First-principles data

PbTi3O7 (space group P21/m, #11) / GGA-PBEsol / atomic volume 12.1 Å³ per atom
CaB2H8 (space group P42/m, #84) / DD-RSH-CAM / calculated max. energy gap near EF 8.556 eV / calculated electronic gap between occupied and empty levels 8.556 eV
ZrTa3C4 (space group I4/mmm, #139), neutral vacant carbon site (next to 4 Ta and 2 Zr), 32-site supercell, all Δμ = 0 relative to the elemental phases / GGA-PBEsol (remark: doubtful) / defect formation enthalpy ΔHf 0.78 eV
TiNbWRu (space group Pmmm, #47), neutral vacant tungsten site, 32-site supercell, all Δμ = 0 relative to the elemental phases / PET-OMat-S (machine-learned potential) / defect formation enthalpy ΔHf 1.82 eV
Cr3Si-type Ti3Pt, cadmium on the titanium site, site fraction 1/24 / OFR2 (remark: doubtful: it includes the strain energy of another functional's geometry) / energy of substitution 1.00 eV
CuGaAl (space group P4/nmm), (100) surface, 16.3 Å film / HSE / electron work function 4.50 eV
MoPd2 (space group Cmcm, #63), (100) face, 16.4 Å thick film / r²SCAN / average nearest-neighbor distance 2.735 Å / slab thickness between the outermost nuclei 15.15 Å / minimum interatomic distance 2.722 Å
BaPt2P (space group I41/amd, #141), neutral platinum-on-phosphorus antisite, 32-site supercell, all Δμ = 0 relative to the elemental phases / optPBE-vdW (remark: doubtful: it includes the strain energy of another functional's geometry) / defect formation enthalpy ΔHf 1.78 eV
lenaite (AgFeS2) / PBE0 / calculated max. energy gap near EF 2.591 eV / calculated electronic gap between occupied and empty levels 2.591 eV / largest single-site spin moment (m_max) 3.759 μB [experiment: AgFeS2 (I-42d): band gap = 0.88 eV (nanostructure, optical measurements on nanowire ensembles)]
Fr2MoOCl5 (space group I4mm, #107) / BEEF-vdW / hole effective mass (harmonic mean over directions) 3.915 m_e / largest single-site spin moment (m_max) 0.833 μB
SnZrO3 (space group R-3, #148), freestanding sheet, 1 layer thick / TASK (remark: doubtful) / me* 1.67 m_e
Ca2MgPt4Al3 (space group P-4m2, #115), zinc on the magnesium site, site fraction 1/4 / rMS-RPBEl / density of electronic states g(E) within roughly 0.4 eV on either side of the Fermi level 0.423 states/eV per atom